Computed values

- Ca4C3 (P6/mmm): r²SCAN site magnetic moment (max.) 0.08 μ_B, μ_0M_s 0.07 T, absolute spin polarisation at the Fermi level 17 %
- cubic SeTe$_{3}$Zn$_{4}$ (P-43m): r²SCAN calculated E$_{g}$ 1.6 eV
- tetragonal MoO$_{12}$V$_{5}$ (I4$_{1}$md): r²SCAN+U net spin moment 0.4 μ_B/atom
- tetragonal Cr$_{3}$Cu$_{3}$Nb$_{4}$ (P4/mmm): r²SCAN volume 15 Å³/atom
- orthorhombic F$_{7}$MgNaSi (Imma): r²SCAN ΔH$_{f}$ -3.5 eV per atom
- FeCo2B (Pnma): r²SCAN shear modulus G 112 GPa, E 290 GPa
- trigonal Mo$_{2}$S$_{5}$ (P3m1): r²SCAN+rVV10 volume 19 Å³/atom
- monoclinic Al$_{3}$O$_{4}$ (C2/m): r²SCAN ΔH$_{f}$ -3.1 eV per atom
- trigonal Mn$_{2}$O$_{7}$W (P3): r²SCAN+U+rVV10 density 6.72 g cm⁻³, energy relative to competing phases 63 meV/atom
- CuPtSe2 (P21/m): r²SCAN+rVV10 ΔH$_{f}$ -0.3 eV per atom
- cubic HoIr$_{2}$ (Fd-3m): r²SCAN ΔH$_{f}$ -0.9 eV per atom
- MnSeO3 (Pnma): r²SCAN+U with spin-orbit coupling canting angle 0.33 °, weak ferromagnetic moment per magnetic atom 0.029 μ_B
- monoclinic Ba$_{2}$Bi$_{2}$OSe$_{4}$ (P2$_{1}$/m): r²SCAN density 6.14 g cm⁻³, energy relative to competing phases 52 meV/atom, cohesive energy E$_{c}$ 3.87 eV per atom
- orthorhombic MoNb$_{2}$O$_{6}$ (Pbcn): r²SCAN density 6.13 g cm⁻³, energy relative to competing phases 39 meV/atom, cohesive energy E$_{c}$ 6.51 eV per atom, total DOS at the Fermi energy 0.22 per eV per atom
- Li5CuO3 (P3m1): HSE calculated E$_{g}$ 2.9 eV
- FeNi2Ge3 (Pnma): r²SCAN net spin moment 0.0 μ_B/atom
- tetragonal O$_{24}$Ru$_{8}$Sr$_{7}$ (P4/mmm), double counting: following, bands: pbesol, kelvin: 600: PBEsol+DMFT at 600 K magnetic-ion PDOS normalized to the total DOS at the poorer DMFT gap edge (0 when the gap is absent or determined by a wide band) 0.00 %
- triclinic AuCo$_{3}$O$_{6}$ (P-1): r²SCAN+U ΔH$_{f}$ -0.9 eV per atom
- Ir2O5 (C2/c): r²SCAN+rVV10 site magnetic moment (max.) 0.26 μ_B, μ_0M_s 0.00 T, absolute spin polarisation at the Fermi level 0.00 %, lowest energy among non-FM spin configurations, referenced to FM -14 meV per magnetic atom
- orthorhombic CrN$_{3}$Ti$_{2}$ (Immm): GGA-PBEsol shear modulus G 180 GPa, E 448 GPa
- Mg3NiFe2O4(BO3)2 (Pbam): r²SCAN+U shear modulus G 87 GPa, E 224 GPa
- hexagonal NiO (P6$_{3}$/mmc): r²SCAN volume 9 Å³/atom; vs observed: NiO (Fm-3m): volume 9.08 Å³/atom (diffraction)
- monoclinic Co$_{6}$Cr$_{3}$H$_{10}$Ni (C2/m): r²SCAN volume 7 Å³/atom
- In2SnO4 (P212121): r²SCAN+rVV10 ΔH$_{f}$ -1.7 eV per atom
- cubic FeSbTi (F-43m): r²SCAN volume 18 Å³/atom
- monoclinic AgGa$_{2}$Pd (C2/m): r²SCAN volume 16 Å³/atom
- (111)-oriented cubic Al$_{12}$Mo surface (Im-3): r²SCAN surface energy γ 1.3 J m⁻²
- Y2CoTi2N5 (Cm): r²SCAN volume 11 Å³/atom
- monoclinic CaFeO$_{6}$RuSr (P2$_{1}$): r²SCAN calculated E$_{g}$ 0.0 eV
- (0001)-oriented rhombohedral Cu$_{3}$K$_{3}$P$_{2}$ surface (R-3m): r²SCAN+rVV10 VBM depth below vacuum 2.0 eV
- monoclinic CuO$_{5}$SeTi (P2$_{1}$/c): r²SCAN+rVV10 density 4.58 g cm⁻³, cohesive energy E$_{c}$ 5.00 eV per atom
- tetragonal Be$_{2}$MgP$_{2}$ (P-4m2): r²SCAN volume 16 Å³/atom